DFT results

rock-salt LiCl (space group Fm-3m) (+0.8% uniaxial strain along [001]) was studied in DFT (PBEsol), where its wavenumber of the lowest-lying optical phonon at the Brillouin zone centre (negative if imaginary) equals 189.8 cm⁻¹, its direction-averaged optical dielectric constant equals 3.076, its long-wavelength index of refraction (isotropic average) equals 1.754 and its birefringence Δn (ne − no) equals 0.003. When unstrained LiCl (Fm-3m) is measured, the electronic permittivity is 2.78. When unstrained LiCl (rocksalt, Fm-3m) is measured, the refractive index is 1.66 (single crystal). Sr (space group Im-3m) was studied in optB88-vdW, where its density of states N(E) averaged over approximately EF ± 0.2 eV equals 1.053 states/eV per atom, its avg. Fermi velocity vF equals 3.045 10⁵ m/s, its shear modulus (VRH average) equals 6.92 GPa, its Young's modulus E in the Hill approximation equals 17.42 GPa, its C11 equals 14.65 GPa and its C12 equals 10.71 GPa. Experimentally, Sr (Fm-3m) has a shear modulus of 6.08 GPa. Experimentally, Sr (fcc, Fm-3m) has a Young's modulus of 16 GPa. Within DFT (PBE), CdCrF₄ (space group #140) (+3% shear strain between [110] and [001]) is found to have a largest single-site spin moment (m_max) of 3.650 μ_B, a strain-induced change in total energy of 1.138 meV per atom and a τ of 0.908 GPa. Within DFT (PBEsol), Ga₂AlN₂As (space group #156) is found to have a density of states N(E) averaged over approximately EF ± 0.2 eV of 0.154 states/eV per atom. Al₂InN₃ (space group #71) was studied in DFT (PBEsol), where its bulk modulus K equals 225 GPa. HgAl2Te4 (space group I-4) was studied in PET-OMAD-S (machine-learned potential), where its formation energy equals -0.34 eV per atom. ordered Ga₀.₅In₀.₅P₀.₅Sb₀.₅ (space group #25) was studied in PET-OMAD-S (machine-learned potential), where its average volume per atom equals 26.8 Å³/atom. A sheet of TaWS₂Se₂ was studied in DFT (PBEsol) (remark: doubtful), where its work function equals 5.60 eV.